DFT results

SOGGA predicts that Ir2Co(100) [C2/m] (thickness t = 18.6 Å) has a theoretical E_gap of 0.00 eV.

HSE06 gives Ag4Cu(110) [P4/mmm] (thickness t = 4.0 Å) a theoretical E_gap of 0.00 eV.

rev-vdW-DF2 predicts that MoZn3(111) [Pm-3m] (thickness t = 11.0 Å) has a theoretical E_gap of 0.00 eV.

PBEsol gives WFe2Ni [I-4m2] a theoretical E_gap of 0.00 eV.

DD-r²SCANH predicts that AgAlSiTe4 [I-4] has a theoretical E_gap of 2.02 eV.

vdW-DF predicts that LaScTiIr2 [I-4m2] has a theoretical E_gap of 0.00 eV.

HSE06 predicts that a thin (010)-oriented layer of FrNa2Bi (ca. 8 Å thick, in the ordered crystal's own setting) has a theoretical E_gap of 0.58 eV.

HSE06 gives the (100) surface of CaScSe2 [P4/nmm] (6.0 Å film) a theoretical E_gap of 0.00 eV.

HSE06 gives A-site-ordered perovskite YMn3Al4O12 (remark: not the ground state) a theoretical E_gap of 4.42 eV.

r²SCAN predicts that TiV5 [C2/m] has a theoretical E_gap of 0.00 eV.

When bulk Ba2V2O7 (P-1) is measured, the band gap is 3.09 eV (powder, UV-visible absorption edge). r²SCAN predicts that barium pyrovanadate(110) [C2/m] (thickness t = 6.2 Å) has a theoretical E_gap of 3.63 eV.

PBEsol predicts that Cs2CuAuCl2Br4 [I4/mmm] has a theoretical E_gap of 0.55 eV.

r²SCAN+D3(BJ) gives BaAg2Al(11-20) [R-3m] (thickness t = 11.4 Å) a theoretical E_gap of 0.00 eV.

HSE06 predicts that a (010) film of Ta3Mo2Rh (about 13 Å thick ({110} on the underlying cubic axes), with W for the outermost Mo) has a theoretical E_gap of 0.00 eV.

When WS2 (R3m) is measured, the band gap is 2.38 eV (nanostructure, 1 layer, 295 K, scanning tunnelling spectroscopy). TASK predicts that a 2D slab of 3R-tungsten disulphide [R3m] (3-layer) has a theoretical E_gap of 1.43 eV.

PBEsol gives ordered W0.25Mo0.75C(100) [Pmn21] (thickness t = 5.8 Å) a theoretical E_gap of 0.00 eV.

HSE12+SOC gives a thin (101)-oriented layer of Mg2HfZn3 (roughly 12 Å in thickness, a {310} face of the cubic parent, outermost magnesium substituted with indium) a theoretical E_gap of 0.00 eV.

B3PW91 gives SnGeSe2S2 [P1] a theoretical E_gap of 2.85 eV.

r²SCAN gives the (100) surface of NbPt6Ni2 [C2/m] (5.5 Å film) a theoretical E_gap of 0.00 eV.

BEEF-vdW predicts that AgBS2(001) [C2/c] (thickness t = 6.9 Å) has a theoretical E_gap of 2.29 eV.

In the lab, AgGaTe2 (I-42d) shows a band gap of 1.32 eV. PBEsol gives silver gallium telluride [P-4m2] a theoretical E_gap of 0.00 eV.

r²SCAN gives Ti3Sn2N5 [C2/m] a theoretical E_gap of 0.00 eV.

r²SCAN+rVV10 gives Ag4Pt5 [I4/mmm] a theoretical E_gap of 0.00 eV.

LDA predicts that CmPd3 [Pm-3m] (remark: not the ground state) has a theoretical E_gap of 0.00 eV.

HSE06 gives ThP2S6(101) [P42/m] (thickness t = 11.3 Å) a theoretical E_gap of 3.06 eV.

Experiment gives bulk SrPtGe3 (BaNiSn3 type, I4mm) a band gap of 0 eV (a metal, no gap). rVV10 predicts that SrPtGe3(100) [I4mm] (thickness t = 9.0 Å) has a theoretical E_gap of 0.00 eV.

HSE06 predicts that Ba3Zn4Ge2(110) [C2/m] (thickness t = 12.4 Å) has a theoretical E_gap of 0.00 eV.

HSE06 gives the (001) surface of Ga4SiO8 [C2/m] (15.1 Å film) a theoretical E_gap of 2.89 eV.

PBEsol gives the (100) surface of CaMg5La2 [I4/mmm] (12.4 Å film) a theoretical E_gap of 0.00 eV.

Experiment gives BaO (Fm-3m) a band gap of 4.2 eV (single crystal). BEEF-vdW predicts that barium monoxide [F-43m] has a theoretical E_gap of 2.40 eV.

HSE06 gives Ca3Ga4Al2(010) [C2/m] (thickness t = 4.4 Å) a theoretical E_gap of 0.00 eV.

HSE12s+SOC gives Ca3Ag2(100) [P4/mbm] (thickness t = 12.0 Å) a theoretical E_gap of 0.00 eV.